Simulation summary

| crystal | symmetry | case | functional | result | experiment |
|---|---|---|---|---|---|
| ordered Ba0.5Sr0.5AgSb | #164 | - | GW (G0W0@r²SCAN) | computed smallest direct gap 0.952 eV | - |
| silver aluminum sulfide (AgAlS2) | #84 | - | HSE06 | computed smallest direct gap 4.113 eV; Voigt–Reuss–Hill shear modulus 4.84 GPa; VRH Young's modulus 11.66 GPa; elastic stiffness c11 14.13 GPa; elastic stiffness c12 -4.72 GPa; elastic stiffness c13 1.01 GPa | AgAlS2 (I-42d): band gap 3.13 eV (single crystal, room-temperature gap) |
| bismuth disulfide (BiS2) | #12 | -1.6% [001] uniaxial strain | evGW0@r²SCAN | computed smallest direct gap 1.754 eV | - |
| CsHI2 | #140 | -0.5% [100] uniaxial strain | PBEsol | computed smallest direct gap 3.865 eV | - |
| Cd5ZnS2Te4 | #8 | - | MN15 | computed smallest direct gap 2.319 eV | - |
| BaNa2GeSSe3 | #8 | +2% biaxial strain in (001), no Poisson relaxation | HSE06 | computed smallest direct gap 2.816 eV; hole effective mass (harmonic mean over directions) 1.030 mₑ; energy relative to the unstrained structure 4.595 meV atom⁻¹; direction-averaged in-plane stress σ_ip (positive for tension) 1.251 GPa | - |
| B5AlN4P2 | #146 | biaxially strained by +1% in the (0001) plane | PBE0 | computed smallest direct gap 4.220 eV | - |
| Ca2Ti2S3O3 | #42 | - | r2SCAN | computed smallest direct gap 0.921 eV | - |
| Sr4Zr3SnO12 | #123 | external pressure of 2 GPa | PBEsol | computed smallest direct gap 3.470 eV | - |
| tungsten ditelluride (WTe2) | #187 | biaxially strained by -1.5% in the (0001) plane | HSE03 | computed smallest direct gap 1.452 eV | - |
| InBiSe2 | R3m | +1% uniaxial strain along [1-100] | r²SCAN+rVV10 | computed smallest direct gap 0.520 eV | - |
| scandium niobate (ScNbO4) | #65 | -0.8% [100] uniaxial strain | HLE16 | computed smallest direct gap 2.303 eV | unstrained ScNbO4 (monoclinic wolframite-type, P2/c): band gap 4.8 eV (powder, UV-vis diffuse reflectance) |
| ordered In0.625Ga0.375Se | #156 | uniaxially strained by +2% along [11-20], zero transverse strain | LAK | computed smallest direct gap 1.057 eV | - |
| C4H8N3O4As | #1 | - | HSE06+D3(BJ) | computed smallest direct gap 4.689 eV | - |
| FeC6Ge2N6 | P-3 | on the lattice of FeC6Sn2N6 | LDA | computed smallest direct gap 3.717 eV | - |
| Sr2TaNO3 | #71 | - | HSE06 | computed smallest direct gap 1.791 eV | - |
| HfTiSnS6 | #148 | +2.25% [11-20] uniaxial strain | HSE06+D3 | computed smallest direct gap 1.518 eV; energy relative to the unstrained structure 3.726 meV atom⁻¹; uniaxial stress (tension positive) 2.483 GPa | - |
| C8H6Br2N2 | #29 | - | HSE06+D3 | computed smallest direct gap 4.101 eV; hole effective mass (harmonic mean over directions) 2.023 mₑ | - |
| C10H8FNO2S | #2 | - | mBEEF | computed smallest direct gap 4.451 eV | - |
| Ca3ScNP2 | #71 | - | HSEsol | computed smallest direct gap 1.337 eV | - |
| copper(I) phosphide (Cu3P) | #221 | - | r²SCAN+D3(BJ) | computed smallest direct gap 0.554 eV | - |
| Li2Ga2SiS6 | #9 | - | r²SCANh | computed smallest direct gap 3.670 eV | - |
| CAuClSe | Cmcm | -0.5% biaxial strain in the (010) plane | r²SCAN0 | computed smallest direct gap 3.910 eV | - |
| potassium hexaiodotellurate (K2TeI6) | #148 | - | rVV10 | computed smallest direct gap 1.562 eV | - |